DFT results

We ran optB88-vdW on a neutral vacancy on the Te sublattice (VTe) (site 5 of 6) in a sheet of Bi3SbTe6 (calculated in a cell of 20 atoms) and found that its calculated largest E_g near the Fermi energy is 0.419 eV and its calculated E_gap (HOMO-LUMO) is 0.419 eV.
When AgTcO4 (I4_1/a, #88) is calculated with LDA, the calculated largest E_g near the Fermi energy is 1.045 eV and the calculated E_gap (HOMO-LUMO) is 1.045 eV.
We ran r2SCAN on a Nb-for-Zr substitution (NbZr) in cubic CaZrO3 (Pm-3m, #221) (Nb doping level: 25%) (remark: doubtful: the moment doesn't fit the electron count, so bands are partly filled on this k-mesh) and found that its calculated largest E_g near the Fermi energy is 3.381 eV and its calculated E_gap (HOMO-LUMO) is 0.000 eV.
Experiment gives undoped Sb2Te3 (R-3m) a band gap of 0.3 eV (300 K). We ran PBE0@PBE on a neutral vacancy on the Te sublattice (VTe) (3-fold site) in tellurantimony (Sb2Te3) (35-atom supercell at +3% (0001) epitaxial strain) and found that its calculated largest E_g near the Fermi energy is 0.975 eV and its calculated E_gap (HOMO-LUMO) is 0.975 eV.
When MgZnO2 (alloy, P63mc) is measured, the band gap is 4.5 eV (film). When Ga substituting for Zn in MgZnO2 (P-4m2) (10% Ga) is calculated with revPBE, the calculated largest E_g near the Fermi energy is 2.045 eV and the calculated E_gap (HOMO-LUMO) is 0.000 eV.
We ran HSE06 on a N-for-O substitution (NO) (site 6 of 9) in rhombohedral Ca3SiO5 (1 of 15 replaced) and found that its calculated largest E_g near the Fermi energy is 4.218 eV, its calculated E_gap (HOMO-LUMO) is 0.000 eV, its total magnetic moment per cell is 1 μ_B and its maximum local spin moment is 0.547 μ_B.
We ran PBE0+D3(BJ)-ATM on neutral antisite In on the Cu sublattice (InCu) in 3R-CuInO2 (calculated in a cell of 28 atoms) and found that its calculated largest E_g near the Fermi energy is 1.525 eV and its calculated E_gap (HOMO-LUMO) is 1.525 eV.
In the lab, undoped ZnS (6H, P63mc) shows a band gap of 3.84 eV. When a neutral Zn interstitial (Zn_i) in 6H-ZnS (calculated in a cell of 36 atoms) is calculated with HSEsol, the calculated largest E_g near the Fermi energy is 1.826 eV and the calculated E_gap (HOMO-LUMO) is 1.363 eV.
We ran PBEsol+D3 on Cd substituting for Zn in BeZnO2 (P3m1) (1 in 9) and found that its calculated largest E_g near the Fermi energy is 1.916 eV and its calculated E_gap (HOMO-LUMO) is 1.916 eV.
When undoped LiF (Fm-3m) is measured, the band gap is 13.7 eV (single crystal, optical absorption). We ran PBEsol on a Zn-for-Li substitution (ZnLi) in B1 LiF (1 of 27 replaced) and found that its calculated largest E_g near the Fermi energy is 5.406 eV and its calculated E_gap (HOMO-LUMO) is 0.396 eV.
When ScInAl2O6 (R3, #146) is calculated with HSEsol, the calculated largest E_g near the Fermi energy is 4.960 eV and the calculated E_gap (HOMO-LUMO) is 4.960 eV.
We ran LDA on ordered In0.5Ga0.25Al0.25N (I-4, #82) and found that its calculated largest E_g near the Fermi energy is 0.866 eV and its calculated E_gap (HOMO-LUMO) is 0.866 eV.
When an In-for-Zn substitution (InZn) (next to 4 S) in ordered ZnS0.5Se0.5 (P-4m2, #115) (1 of 16 replaced) is calculated with PBE, the calculated largest E_g near the Fermi energy is 1.145 eV and the calculated E_gap (HOMO-LUMO) is 0.000 eV.
In experiments on undoped YInO3 (P63cm), the band gap is 3.8 eV (powder, diffuse reflectance edge). We ran HSE06@PBE on a neutral vacancy on the O sublattice (VO) (site 2 of 2) in YInO3 (R32, #155) (calculated in a cell of 30 atoms) and found that its calculated largest E_g near the Fermi energy is 2.100 eV and its calculated E_gap (HOMO-LUMO) is 2.100 eV.
We ran PBEsol on Cu2ZnHfS4 (I-4) and found that its calculated largest E_g near the Fermi energy is 1.288 eV and its calculated E_gap (HOMO-LUMO) is 1.288 eV.
As measured, InP (F-43m) has a band gap of 1.3 eV (p-type). When a neutral P vacancy in zinc-blende InP (F-43m) (32-atom cell) is calculated with HSE06 (remark: doubtful: the step to a band edge, which was taken from another method's bands, may not hold here), the calculated largest E_g near the Fermi energy is 1.269 eV.
We ran PBE on an atomically thin sheet of GaSe (+2% in-plane biaxial strain) and found that its calculated largest E_g near the Fermi energy is 1.673 eV and its calculated E_gap (HOMO-LUMO) is 1.673 eV.
As measured, undoped TiO2 (rutile, P42/mnm) has a band gap of 2.9 eV (indirect). We ran PBE on a Cl-for-O substitution (ClO) in rutile (TiO2) (1 of 16 replaced) and found that its calculated largest E_g near the Fermi energy is 1.912 eV and its calculated E_gap (HOMO-LUMO) is 0.000 eV.
As measured, undoped CuAl0.5Ga0.5O2 (alloy, R-3m) has a band gap of 2.84 eV (optical absorption). When a neutral Ga-on-Al antisite in Cu2AlGaO4 (P-3m1) (32-atom cell) is calculated with HSE06, the calculated largest E_g near the Fermi energy is 2.629 eV and the calculated E_gap (HOMO-LUMO) is 2.629 eV.
Experiment gives undoped AlN (wurtzite, P63mc) a band gap of 6.2 eV (300 K, direct). We ran r2SCAN on a Cd-for-Al substitution (CdAl) in wurtzite AlN (P6_3mc, #186) (1 of 36 replaced) and found that its calculated largest E_g near the Fermi energy is 4.121 eV and its calculated E_gap (HOMO-LUMO) is 0.000 eV.
We ran mBJ on Pt3PO4F3 (R3, #146) and found that its calculated largest E_g near the Fermi energy is 1.261 eV and its calculated E_gap (HOMO-LUMO) is 1.261 eV.
We ran PW91 on an atomically thin sheet of ordered BiSbS1.5Te1.5 and found that its calculated largest E_g near the Fermi energy is 0.738 eV and its calculated E_gap (HOMO-LUMO) is 0.738 eV.
In experiments on HgO (Pnma), the band gap is 2.2 eV (at an unstated temperature). We ran LDA on orthorhombic HgO and found that its calculated largest E_g near the Fermi energy is 1.151 eV and its calculated E_gap (HOMO-LUMO) is 1.151 eV.
We ran PBEsol on melilite-type Ba2ZnGe2O7 and found that its calculated largest E_g near the Fermi energy is 3.190 eV and its calculated E_gap (HOMO-LUMO) is 3.190 eV.
In the lab, InTe (I4/mcm) shows a band gap of 0.4 eV (tetragonal TlSe-type, 77 K, scanning tunnelling spectroscopy). When InTe (I4/mcm) is calculated with LAK, the calculated largest E_g near the Fermi energy is 0.824 eV and the calculated E_gap (HOMO-LUMO) is 0.824 eV.
We ran B3LYP on a neutral Ga-on-In antisite in InGaAsSb (R3m) (28-atom cell) and found that its calculated largest E_g near the Fermi energy is 0.808 eV and its calculated E_gap (HOMO-LUMO) is 0.808 eV.
Experiment gives unstrained OsSi (cubic, P213) a band gap of 0.34 eV. We ran HSEsol on OsSi (R3, #146) (with +1% equibiaxial strain applied parallel to (111)) and found that its calculated largest E_g near the Fermi energy is 1.123 eV and its calculated E_gap (HOMO-LUMO) is 1.123 eV.
Measurements on undoped BaTiO3 (tetragonal, P4mm) find a band gap of 3.3 eV. When an In-for-Ti substitution (InTi) in rhombohedral BaTiO3 (R3m, #160) (In doping level: 25%) is calculated with PBE, the calculated largest E_g near the Fermi energy is 2.950 eV and the calculated E_gap (HOMO-LUMO) is 0.000 eV.
When SnSi7 (P-4m2) is calculated with mBJ, the calculated largest E_g near the Fermi energy is 0.878 eV and the calculated E_gap (HOMO-LUMO) is 0.878 eV.
In experiments on Mo0.25W0.75S2 (alloy, P63/mmc), the band gap is 2.27 eV (1 layer, 300 K, scanning tunnelling spectroscopy). We ran vdW-DF-cx on a neutral Cu interstitial in W3MoS8 (P-6m2) (48-atom cell) and found that its calculated largest E_g near the Fermi energy is 0.480 eV and its calculated E_gap (HOMO-LUMO) is 0.000 eV.
We ran PBEsol on K3BiO3 (P2_13, #198) and found that its calculated largest E_g near the Fermi energy is 3.303 eV and its calculated E_gap (HOMO-LUMO) is 3.303 eV.
When a N-for-O substitution (NO) (site 7 of 8) in ordered Sn0.5Si0.5O2 (P2_1, #4) (1 of 16 replaced) is calculated with HSE06@PBE (remark: doubtful), the calculated largest E_g near the Fermi energy is 2.870 eV.